Calculated properties

| crystal | space group | system | measured | theory | remark | result |
|---|---|---|---|---|---|---|
| orthorhombic O6 Sn1 Ti2 | C222, #21 | - | - | MACE-MPA-0 (machine-learned potential) | - | heat of formation -2.6 eV per atom |
| rhombohedral N1 Si1 Ti1 Zr1 | R3m, #160 | - | - | r2SCAN meta-GGA | - | atomic volume 14 Å3/atom |
| tetragonal ordered Mg0.5Zn0.5Se | P4/mmm, #123 | - | - | SevenNet-0 (machine-learned potential) | - | C44 35.58 GPa; Voigt-Reuss-Hill Poisson ratio ν_VRH 0.296; isotropic aggregate V_P 4.659 km s⁻¹; speed of sound (shear waves, polycrystal) 2.509 km s⁻¹; Θ_D (elastic) 305.7 K |
| TaNBr | R3m | at 1 GPa | - | rev-vdW-DF2 | - | atomic volume 16 Å3/atom |
| cubic C4 Sn3 Zr1 | P-43m, #215 | uniaxial strain ∥ [001]: +0.5% | - | DFT (PBEsol) | without LO-TO splitting | ω_max(Γ) 691 1/cm |
| hexagonal cadmium selenide | - | - | volume 28.05 Å³/atom (diffraction) | DFT (PBEsol) | - | atomic volume 28 Å3/atom |
| 1T-palladium ditelluride | - | at 6 GPa | PdTe2 (P-3m1) at ambient pressure: volume 23.90 Å³/atom (113 K, diffraction) | MACE-MPA-0 (machine-learned potential) | - | atomic volume 23 Å3/atom |
| tetragonal Cd1 Pb1 Se2 | P-4m2, #115 | - | - | LAK | - | conduction-band effective mass 0.32 m_e |
| 2H-copper aluminum oxide | - | -3.6% isotropic strain within the (0001) plane | - | DFT (PBE) | - | lowest zone-centre optic mode frequency (negative when imaginary) 77.01 1/cm |
| trigonal ordered NbMoS3.5Se0.5 | P3m1, #156 | - | - | GFN1-xTB (tight binding) | - | atomic volume 17 Å3/atom |
| orthorhombic As2 Ti1 W1 | Imm2, #44 | +1% equibiaxial strain in (010), other strain components zero | - | optB88-vdW | - | calculated electronic band gap 0.0 eV |
| Zr5Al2C3 | R-3m | - | - | DFT (PBEsol) | without LO-TO splitting | ω_max(Γ) 601 1/cm |
| rhombohedral copper chromium disulfide (CuCrS2) | R3m, #160 | +2% isotropic strain within the (0001) plane | - | DFT (PBEsol) | without LO-TO splitting | ω_max(Γ) 398 1/cm |
| carbon (C) | - | nanosheet, +3% uniaxial strain along the shortest lattice vector | - | r2SCAN meta-GGA | - | lowest zone-centre optic mode frequency (negative when imaginary) 886.0 1/cm |
| Lu2 S4 Zn1 | - | nanosheet | - | PW91 | doubtful: the smearing may have much effect on the result | electron affinity (EA) 6.2 eV |
| rhombohedral Al1 Ga5 N6 | R3, #146 | -0.8% isotropic strain within the (0001) plane | - | r2SCAN meta-GGA | - | atomic volume 11 Å3/atom |
| rhombohedral In1 Sb1 Se2 Te1 | R3m, #160 | - | - | PET-OMAD-S+D3(BJ) (machine-learned potential) | without LO-TO splitting | ω_max(Γ) 192 1/cm |
| tetragonal ordered CdSe0.5Te0.5 | P4/mmm, #123 | at 1.5 GPa | - | DFT-LDA | - | atomic volume 24 Å3/atom |
| Ta2MoReS8 | Cm | +1.2% biaxial strain in the (100) plane | - | r²SCAN+D3(BJ) | doubtful | density of states within about 0.4 eV of the Fermi energy 0.226 states/eV per atom |
| tetragonal Co3 Fe1 Mn1 Ni3 | P-4m2, #115 | -1% isotropic strain within the (001) plane | - | r2SCAN meta-GGA | - | density of states within about 0.2 eV of the Fermi energy 0.578 states/eV per atom; spin polarization ratio near the Fermi energy -45.53 %; max. atomic spin moment m_s 3.590 μ_B; strain energy per atom 1.942 meV/atom; mean in-plane normal stress in the tension-positive convention -2.903 GPa |
| trigonal S4 Sn1 Zr1 | P3m1, #156 | [1-100], [0001] shear strain component = +1.5% | - | PBE+D3(BJ) | - | calculated E_g (direct) 1.520 eV |
| Fe2Co3MnNi2 | Pmmm | - | - | DFT (PBEsol) | - | max. atomic spin moment m_s 2.871 μ_B |
| tetragonal ordered Ge0.25Si0.75 | P-4m2, #115 | - | - | rSCAN | - | calculated electronic band gap 0.6 eV |
| tetragonal Co1 Fe1 Ni1 | I4mm, #107 | - | Fe0.3333Co0.3333Ni0.3333 (alloy, Fm-3m): saturation moment per atom 1.7 μB (5 K, SQUID magnetometry) | revTPSS | - | net magnetization 1.7 Bohr magnetons per atom |